Crystal & Symmetry & System & Method & Result & experimental value \\
\hline
yttrium copper oxide YCuO₃ & R3m & - & r2SCAN meta-GGA & magnetization M 0.00 Bohr magnetons per atom & - \\
strontium silicide SrSi₂ & P3̄m1 & - & r2SCAN meta-GGA & ΔHf -0.42 eV atom⁻¹ & SrSi2 (I41/amd): formation enthalpy -120.9 kJ/mol, or -0.4177 eV/atom (298 K, Knudsen effusion mass spectrometry and weight loss) \\
MnFeS2 & Pccm & - & r2SCAN meta-GGA & V/N 20.5 Å3/atom & - \\
hafnium rhodium carbide HfRh₃C & Pm3̄m & (1 0 0)-oriented surface & r2SCAN meta-GGA & surface energy 1.11 J/m^2 & - \\
gold fluoride AuF₃ & Cmcm & - & r2SCAN+rVV10 & calculated minimum direct band gap 0.53 eV & - \\
lead tin fluoride PbSnF₈ & Cmmm & - & r2SCAN meta-GGA & V/N 13.9 Å3/atom & - \\
calcium gold antimonide Ca₂AuSb & Fm3̄m & - & QSGW with the vertex & fundamental gap from vertex-corrected quasiparticle self-consistent GW 0.52 eV; minimum direct band gap from QSGW with vertex corrections 0.52 eV & - \\
zinc-blende BeSe & F-43m & - & HSE06 hybrid DFT & magnetization M 0.00 Bohr magnetons per atom & - \\